DFT results

Crystal; Space group; Functional; Remark; E_form [eV/atom]; observed
orthorhombic Ag2SO4; Fddd; r2SCAN; -; -1.02; formation enthalpy -716 kJ/mol (298.15 K, evaluated thermochemical table)
trigonal CrTiSe2; P-3m1, #164; PBE; doubtful: it includes the strain energy of another functional's geometry; -0.65; -
monoclinic W2NbTaSeS7; Pm, #6; rev-vdW-DF2; doubtful: it includes the strain energy of another functional's geometry; -1.03; -
orthorhombic HfAl2O5; Cmcm, #63; PBEsol; -; -3.26; -